- delafossite PdCoO2 (space group R-3m), +1.5% uniaxial strain along [0001]: GGA-PBEsol intrinsic resistivity at 300 K 5 μΩ-cm; vs experimental value: PdCoO2 (delafossite 3R, R-3m): resistivity 3.1 μΩ cm (in the basal plane, 295 K, four-wire transport on focused-ion-beam-patterned crystal)
- Au4Ag (space group I4/mmm): r2SCAN meta-GGA intrinsic resistivity at 300 K 3 μΩ-cm